DFT results

monoclinic Al$_{4}$PAsSb$_{2}$ (Cm, monoclinic), (100) plane strained biaxially by -1% / MACE-MPA-0+D3(BJ) (machine-learned potential) / frequency of the lowest Γ-point optical mode (negative values denote imaginary frequencies) 65.71 cm-1
CrMo3O12 (Pm), -1% uniaxial strain along [010] / rVV10 / computed direct gap E$_{g}$,dir 1.410 eV
wurtzite ZnS (P63mc) / PBEsol0 / computed direct gap E$_{g}$,dir 3.778 eV [observed: band gap 3.91 eV (2H, 2 K, gap at Gamma)]
ZrSiC2 (P63mc), +2% biaxial strain in the (0001) plane / PBEsol (remark: doubtful) / ε(0) 19.4
orthorhombic Y$_{2}$Re$_{4}$SnGeC$_{2}$ (Amm2, orthorhombic) / SCAN / DOS within ~0.2 eV of E$_{F}$ 0.610 states/eV per atom
orthorhombic NbCoSi$_{2}$ (Pmmm, orthorhombic), in the HfCoSi$_{2}$ lattice / PBEsol / DOS within ~0.2 eV of E$_{F}$ 0.752 states/eV per atom / average Fermi velocity 2.827 10⁵ m/s / largest local magnetic moment (spin contribution) 0.000 μ_B
trigonal Ga$_{2}$NP (P3m1, trigonal), (0001) plane strained biaxially by +2% / PBE / lattice strain Δd/d$_{0}$ of the (0001) planes -0.850 %
orthorhombic ScYAl$_{2}$O$_{6}$ (Imm2, orthorhombic) / GW (G₀W₀@PBE) / computed band gap E$_{g}$ 6.17 eV
tetragonal Mg$_{2}$CdPCl$_{3}$ (P4/mmm, tetragonal) / PET-OMAD-S (machine-learned potential) / frequency of the lowest Γ-point optical mode (negative values denote imaginary frequencies) 48.54 cm-1
cubic Mo$_{6}$PtAl (Pm$\bar{3}$, cubic), uniaxial strain ε = +3% along [110] / PBEsol / D$_{calc}$ 10.85 g/cm^3 / avg. NN distance r$_{NN}$ 2.517 Å / shortest center-to-vertex distance in the Mo coordination polyhedron 2.417 Å / longest Mo bond length in the first coordination shell 3.109 Å / average strain perpendicular to the loading direction -0.890 %
orthorhombic Al$_{2}$SiO$_{5}$ (Cmcm, orthorhombic) / PBE0@PBE / computed direct gap E$_{g}$,dir 8.399 eV [observed: Al2SiO5 (Pnma): band gap 9.1 eV (single crystal, XPS valence edge plus core-level electron energy loss onset)]
Cs2Ge2Cl3Br3 (Cm) / r2SCAN / volume 34.3 Å3/atom
trigonal SnSi$_{3}$C$_{2}$Ge$_{2}$ (P3m1, trigonal) / LDA / volume 16.7 Å3/atom
Ga2SeS (P-6m2) / r2SCAN+rVV10 / computed direct gap E$_{g}$,dir 1.643 eV
orthorhombic SiGeO$_{4}$ (Cmmm, orthorhombic), (001) plane strained biaxially by -2.25% / PBEsol / total energy per atom referenced to zero strain 13.83 meV per atom / direction-averaged in-plane stress σ$_{ip}$ (positive for tension) -11.46 GPa
orthorhombic BaFe$_{2}$S$_{3}$ (Cmcm, orthorhombic) / LDA / volume 18.2 Å3/atom
trigonal AgCrS$_{2}$ (P$\bar{3}$m1, trigonal), in the NaCrS$_{2}$ lattice / r2SCAN / magnetic moment 0.75 Bohr magnetons per atom
bcc Fe (Im$\bar{3}$m, cubic) / LDA / bulk modulus 258 GPa [observed: bulk modulus 164.4 GPa (body-centered cubic, 300 K, energy-dispersive X-ray diffraction)]
orthorhombic Mg$_{14}$SiBi (Amm2, orthorhombic) / PET-OMAD-S (machine-learned potential) / volume 22.2 Å3/atom
CrGaBr$_{6}$, two-dimensional structure / PBE / electron affinity (EA) 4.90 eV
tetragonal CaMn$_{4}$O$_{9}$ (P4/n, tetragonal) / PBE+U / volume 12.7 Å3/atom
Zn2PF (P-6m2) / PBEsol / volume 16.4 Å3/atom
Mo3Ni3Ge2Si (P-6) / LAK (remark: doubtful: it includes the strain energy of another functional's geometry) / formation energy -0.18 eV/atom
rhombohedral InGa$_{2}$AlO$_{6}$ (R3, rhombohedral), (0001) plane strained biaxially by -1% / WC / volume 10.1 Å3/atom
rhombohedral HgZnSeTe (R3m, rhombohedral), uniaxial strain ε = +1% along [11$\bar{2}$0] / PET-OMAD-S+D3(BJ) (machine-learned potential) (remark: without LO-TO splitting) / top zone-centre optical mode 218 cm-1
rhombohedral LiCd$_{5}$O$_{3}$F$_{5}$ (R3m, rhombohedral), (0001) plane strained biaxially by -0.5% / PBE+D3(BJ) / computed band gap E$_{g}$ 0.86 eV
monoclinic LuScTa$_{2}$O$_{8}$ (P2, monoclinic) / PBE / effective mass of electrons 1.72 m_0
monoclinic LiPSe$_{2}$ (Cc, monoclinic) / PBEsol / ⟨d⟩ from the P site to its 3 NNs 2.325 Å
hexagonal WMoS$_{2}$Te$_{2}$ (P$\bar{6}$m2, hexagonal), uniaxial strain ε = +1% along [0001] / PBE+D3(BJ) / computed band gap E$_{g}$ 0.00 eV
rhombohedral Al$_{2}$O$_{3}$ (R$\bar{3}$, rhombohedral) / SevenNet-0 (machine-learned potential) / single-crystal elastic constant C44 87.24 GPa / Poisson's ratio (Voigt–Reuss–Hill average) 0.238 / speed of sound (longitudinal, polycrystalline) 9.675 km s⁻¹ / shear sound speed (polycrystalline) 5.676 km s⁻¹ / Θ$_{D}$ (elastic) 895.0 K [observed: Al2O3 (corundum, R-3c): Debye temperature 1030 K (from elastic constants, from room-temperature mean sound velocity); Al2O3 (phase not stated): longitudinal speed of sound 11 km/s; Al2O3 (sapphire, R-3c): Poisson's ratio 0.27 (293 K); Al2O3 (α-corundum structure, R-3c): transverse speed of sound 6.37 km/s (polycrystal, bulk density 3.972 g/cm3)]
cubic SrRuO$_{3}$ (Pm$\bar{3}$m, cubic), P = 5 GPa / r2SCAN / DOS within ~0.2 eV of E$_{F}$ 0.229 states/eV per atom / spin polarization near the Fermi level -67.50 % / largest local magnetic moment (spin contribution) 1.129 μ_B [observed: SrRuO3 (perovskite, Pnma) at ambient pressure: ordered moment 1.4 μB (for Ru, neutron diffraction)]
monoclinic TaW$_{4}$ (C2/m, monoclinic), (001) plane strained biaxially by +2.4% / PBEsol / unit cell dimension a 13.40 Å / lattice constant b 4.593 Å / lattice parameter c 2.703 Å / D$_{calc}$ 18.49 g/cm^3 / avg. NN distance r$_{NN}$ 2.703 Å / shortest center-to-vertex distance in the Ta coordination polyhedron 2.703 Å